Relaxed structures from a DFT study of Gd on Ce's site in CeO2 (Fm-3m)

They can include metastable forms and reference structures, such as a clean host or a free molecule. Learned potentials proposed many of the starting structures, and made any amorphous part.

A periodic cell (Ce19GdO40, charge +3, net moment 2 μB), relaxed in HSE06 with forces of up to 0.43 eV/Å left:
60
Lattice="-2.7188 5.4377 8.1565 8.1565 5.4377 2.7188 -8.1565 5.4377 -2.7188" pbc="T T T"
O -4.069 4.125 -1.351
O -4.219 6.884 -1.339
Ce -2.655 2.691 -0.027
Ce 0.007 5.425 0.015
Gd -0.322 10.514 0.017
Ce -5.369 5.299 0.086
Ce -2.784 8.053 0.056
O 1.38 1.285 0.612
O -6.831 6.77 1.083
O -1.352 4.045 1.34
O -4.059 4.029 1.358
O 1.41 3.98 1.363
O 4.143 4.237 1.382
O -4.079 6.726 1.381
O 1.392 6.785 1.355
O -1.52 9.341 1.428
O -4.163 9.483 1.35
O 1.325 9.543 1.428
O -1.322 6.716 1.477
Ce 2.736 5.478 2.724
Ce -5.456 8.177 2.671
Ce -2.744 10.884 2.717
Ce -0.108 2.774 2.759
Ce -2.7 5.431 2.752
Ce 0.017 8.128 2.774
O -1.335 4.085 4.05
O -4.074 6.881 4.042
O -9.523 9.567 4.048
O 1.316 4.081 4.094
O 6.877 6.747 4.114
O 1.405 6.771 4.064
O 4.129 6.773 4.06
O 1.375 9.479 4.13
O -6.787 9.577 4.085
O -4.088 9.568 4.064
O -1.361 9.576 4.058
O -4.148 12.271 4.1
O -1.408 12.273 4.106
O -1.333 6.828 4.345
Ce -2.79 8.291 5.348
Ce 0.083 5.367 5.389
Ce 2.759 8.153 5.428
Ce -0.021 10.932 5.375
Ce -5.482 10.905 5.46
Ce -2.755 13.581 5.453
O -3.947 6.768 6.747
O 1.327 12.327 6.666
O 1.243 6.908 6.787
O -1.276 9.443 6.766
O -4.064 9.497 6.774
O 4.146 9.571 6.778
O 1.488 9.676 6.787
O -1.396 12.224 6.81
O -4.149 12.148 6.87
O -1.334 6.72 7.541
Ce 0.311 8.534 8.148
Ce 2.825 11.005 8.116
Ce -0.011 13.622 8.141
O 3.963 9.35 9.444
O 1.433 12.326 9.453

A periodic cell (Ce19GdO40, net moment 1 μB), relaxed in HSE06:
60
Lattice="-2.7188 5.4377 8.1565 8.1565 5.4377 2.7188 -8.1565 5.4377 -2.7188" pbc="T T T"
O -4.152 4.071 -1.362
O -6.756 6.826 -1.332
Ce -2.725 8.094 -0.084
Ce -2.718 2.72 0.007
Ce -5.473 5.439 0.008
Ce 0 5.435 0.014
O -4.1 6.788 1.332
O -4.071 4.076 1.355
O -1.356 4.094 1.356
O 1.352 4.085 1.364
O 4.057 4.063 1.368
O -6.807 6.785 1.378
O -1.359 6.796 1.353
O 1.377 6.78 1.39
O 4.077 6.783 1.376
O -3.887 9.509 1.373
O -1.382 9.513 1.375
O 1.217 9.484 1.401
Ce 0.018 2.722 2.71
Ce -2.709 5.435 2.705
Ce 2.747 5.44 2.71
Ce -5.409 8.145 2.731
Ce 0.024 8.1 2.784
Ce -2.717 10.972 2.789
O -4.066 6.816 4.049
O -1.313 4.09 4.066
O 1.466 4.069 4.083
O -1.356 6.796 4.073
O 1.357 6.789 4.093
O 4.062 6.796 4.096
O 6.773 6.846 4.124
O -9.476 9.512 4.055
O -6.782 9.514 4.082
O -4.079 9.541 4.091
O -1.352 9.53 4.1
O 1.374 9.505 4.108
O -4.063 12.26 4.086
O -1.353 12.253 4.12
Ce -2.719 8.172 5.444
Ce 2.728 8.172 5.449
Ce -5.448 10.86 5.435
Ce 0.016 5.433 5.455
Ce 0.006 10.881 5.46
Ce -2.702 13.636 5.458
O -4.109 6.841 6.753
O -1.324 6.845 6.764
O 1.379 6.795 6.8
O -4.106 9.528 6.807
O -1.367 9.539 6.809
O 1.365 9.521 6.811
O 4.098 9.539 6.786
O -6.775 12.219 6.783
O -4.068 12.225 6.79
O -1.355 12.248 6.829
O 1.368 12.245 6.813
Gd -2.704 5.517 8.094
Ce -0.012 8.156 8.155
Ce 2.733 10.884 8.165
Ce -0.023 13.595 8.158
O 4.055 9.489 9.481

A periodic cell (Ce19GdO40, atomic moments summing to 0.9 μB), relaxed in r2SCAN with forces of up to 0.17 eV/Å left:
60
Lattice="-2.7188 5.4377 8.1565 8.1565 5.4377 2.7188 -8.1565 5.4377 -2.7188" pbc="T T T"
O -4.193 4.076 -1.359
O -6.766 6.819 -1.342
Ce -2.729 2.719 0.004
Ce -0.002 5.439 0.009
Ce -5.451 5.476 0.026
Ce -2.695 8.146 -0.039
O -4.087 6.808 1.346
O -4.071 4.089 1.36
O -1.354 4.088 1.356
O 1.356 4.09 1.364
O 4.067 4.072 1.369
O -6.795 6.786 1.375
O -1.368 6.797 1.366
O 1.372 6.793 1.382
O 4.073 6.791 1.365
O -3.944 9.524 1.368
O -1.199 9.514 1.377
O 1.207 9.512 1.377
Ce 0.011 2.716 2.709
Ce -2.719 5.433 2.719
Ce 2.744 5.432 2.724
Ce -5.41 8.162 2.725
Ce -2.691 10.924 2.744
Ce 0.006 8.092 2.791
O -1.336 4.071 4.069
O 1.424 4.065 4.082
O -4.077 6.81 4.059
O -1.367 6.776 4.085
O 1.365 6.775 4.109
O 4.069 6.805 4.089
O 6.776 6.827 4.092
O -9.489 9.517 4.068
O -6.779 9.509 4.083
O -4.072 9.537 4.084
O -1.358 9.509 4.098
O 1.375 9.504 4.094
O -4.058 12.248 4.083
O -1.344 12.231 4.098
Ce -2.727 8.162 5.448
Ce -5.445 10.878 5.439
Ce 0.003 5.424 5.457
Ce 2.73 8.163 5.452
Ce 0.008 10.872 5.454
Ce -2.707 13.624 5.452
O -4.102 6.843 6.765
O -1.327 6.841 6.769
O 1.38 6.788 6.812
O -4.125 9.538 6.804
O -1.377 9.537 6.809
O 1.358 9.515 6.806
O 4.088 9.527 6.796
O -6.769 12.234 6.803
O -4.063 12.246 6.798
O -1.355 12.241 6.812
O 1.361 12.241 6.806
Gd -2.716 5.527 8.082
Ce -0.014 13.577 8.126
Ce -0.006 8.153 8.159
Ce 2.726 10.882 8.166
O 4.06 9.521 9.5

A periodic cell (Ce19GdO40, charge +3), relaxed in DD-RSH-CAM with forces of up to 0.15 eV/Å left:
60
Lattice="-2.7188 5.4377 8.1565 8.1565 5.4377 2.7188 -8.1565 5.4377 -2.7188" pbc="T T T"
O -4.07 4.099 -1.35
O -4.159 6.843 -1.326
Ce -2.737 2.761 -0.074
Ce -0.001 5.446 0.006
Ce -2.765 8.085 0.049
Gd -0.178 10.507 -0.027
Ce -5.382 5.317 0.086
O 1.365 1.348 0.624
O -6.797 6.815 1.094
O -4.093 4.071 1.339
O -1.367 4.07 1.338
O 1.371 6.781 1.304
O 1.406 4.05 1.402
O 4.128 4.181 1.388
O -4.067 6.754 1.414
O -1.494 9.4 1.408
O -4.156 9.496 1.366
O -1.332 6.752 1.491
O 1.355 9.484 1.451
Ce 2.751 5.498 2.703
Ce -5.453 8.134 2.697
Ce -2.822 10.784 2.734
Ce -0.033 2.897 2.792
Ce -2.716 5.443 2.757
Ce 0.018 8.146 2.762
O -1.394 12.254 3.933
O -1.32 4.098 4.049
O 1.405 6.796 4.035
O -9.488 9.488 4.027
O 1.33 4.109 4.127
O -4.086 6.831 4.116
O 4.144 6.794 4.067
O 6.931 6.784 4.09
O -4.081 9.509 4.064
O -1.393 9.538 4.074
O 1.356 9.509 4.147
O -6.769 9.558 4.102
O -4.132 12.218 4.113
O -1.343 6.809 4.385
Ce 0.102 5.377 5.421
Ce 2.746 8.149 5.444
Ce -2.791 8.271 5.394
Ce -0.028 10.906 5.365
Ce -2.753 13.566 5.414
Ce -5.49 10.921 5.47
O 4.136 9.523 6.749
O -1.397 12.206 6.716
O 1.321 12.294 6.664
O 1.297 6.88 6.771
O -4.091 9.53 6.76
O -1.304 9.485 6.774
O 1.46 9.631 6.818
O -4.031 6.808 6.89
O -4.121 12.186 6.88
O -1.338 6.779 7.481
Ce -0.018 13.596 8.113
Ce 0.244 8.449 8.153
Ce 2.798 10.939 8.157
O 4.002 9.385 9.412
O 1.383 12.29 9.45

A periodic cell (Ce19GdO40, net moment 1 μB), relaxed in DD-RSH-CAM:
60
Lattice="-2.7188 5.4377 8.1565 8.1565 5.4377 2.7188 -8.1565 5.4377 -2.7188" pbc="T T T"
O -4.204 4.079 -1.358
O -6.74 6.842 -1.322
Ce -2.705 8.125 -0.06
Ce -2.735 2.724 0.007
Ce -0.004 5.441 0.017
Ce -5.456 5.476 0.035
O -4.102 6.796 1.337
O -4.066 4.088 1.363
O -1.352 4.092 1.355
O 1.351 4.088 1.365
O 4.06 4.073 1.368
O -6.799 6.784 1.382
O -1.376 6.795 1.362
O 1.376 6.78 1.387
O 4.08 6.785 1.368
O -3.92 9.52 1.366
O -1.185 9.498 1.395
O 1.181 9.49 1.4
Ce 0.011 2.719 2.71
Ce -2.713 5.433 2.712
Ce 2.747 5.431 2.717
Ce -5.405 8.163 2.725
Ce 0.012 8.08 2.799
Ce -2.707 10.943 2.763
O -4.075 6.808 4.049
O -9.46 9.495 4.043
O -1.33 4.075 4.066
O 1.437 4.066 4.081
O -1.362 6.777 4.079
O 1.36 6.778 4.109
O 4.056 6.807 4.091
O 6.75 6.848 4.115
O -6.772 9.511 4.082
O -4.08 9.535 4.085
O -1.363 9.513 4.1
O 1.376 9.502 4.109
O -4.057 12.243 4.081
O -1.349 12.233 4.103
Ce -2.728 8.175 5.438
Ce -5.448 10.871 5.439
Ce 0.016 5.423 5.459
Ce 2.727 8.168 5.452
Ce -0.001 10.869 5.451
Ce -2.703 13.623 5.454
O -4.114 6.862 6.742
O -1.305 6.861 6.748
O 1.388 6.792 6.817
O -4.13 9.54 6.806
O -1.384 9.542 6.813
O 1.356 9.522 6.808
O 4.093 9.524 6.788
O -6.759 12.238 6.804
O -4.061 12.24 6.794
O -1.352 12.238 6.816
O 1.355 12.248 6.81
Gd -2.708 5.531 8.076
Ce -0.007 13.566 8.128
Ce -0.006 8.164 8.157
Ce 2.727 10.883 8.162
O 4.036 9.498 9.476

A periodic cell (Ce19GdO40, atomic moments summing to 0.9 μB), relaxed in r2SCAN with forces of up to 0.16 eV/Å left:
60
Lattice="-2.7188 5.4377 8.1565 8.1565 5.4377 2.7188 -8.1565 5.4377 -2.7188" pbc="T T T"
O -4.152 4.075 -1.358
O -6.764 6.823 -1.339
Ce -2.702 8.128 -0.05
Ce -2.721 2.719 0.006
Ce 0.001 5.436 0.012
Ce -5.465 5.451 0.009
O -4.086 6.796 1.339
O -4.077 4.082 1.36
O -1.357 4.09 1.357
O 1.358 4.088 1.363
O 4.074 4.067 1.368
O -6.798 6.788 1.375
O -1.358 6.804 1.359
O 1.369 6.79 1.387
O 4.073 6.788 1.372
O -3.938 9.513 1.371
O -1.322 9.516 1.374
O 1.23 9.501 1.384
Ce 0.013 2.719 2.711
Ce -2.714 5.435 2.712
Ce 2.743 5.435 2.719
Ce -5.412 8.152 2.727
Ce 0.005 8.111 2.774
Ce -2.696 10.938 2.758
O -1.329 4.086 4.073
O 1.435 4.069 4.081
O -4.069 6.81 4.059
O -1.361 6.789 4.082
O 1.363 6.786 4.096
O 4.072 6.798 4.092
O 6.783 6.831 4.108
O -9.485 9.515 4.066
O -6.783 9.509 4.084
O -4.074 9.539 4.084
O -1.351 9.523 4.087
O 1.368 9.504 4.097
O -1.348 12.246 4.107
O -4.064 12.253 4.088
Ce -2.722 8.167 5.445
Ce -5.443 10.869 5.437
Ce 0.011 5.43 5.455
Ce 2.729 8.164 5.451
Ce 0.006 10.878 5.456
Ce -2.706 13.628 5.455
O -4.103 6.84 6.765
O -1.335 6.837 6.769
O 1.374 6.792 6.805
O -4.104 9.53 6.805
O -1.368 9.535 6.806
O 1.364 9.518 6.806
O 4.094 9.534 6.794
O -6.778 12.226 6.792
O -4.065 12.23 6.794
O -1.357 12.243 6.82
O 1.364 12.243 6.807
Gd -2.716 5.515 8.095
Ce -0.008 8.154 8.157
Ce 2.732 10.884 8.167
Ce -0.02 13.592 8.15
O 4.064 9.504 9.497
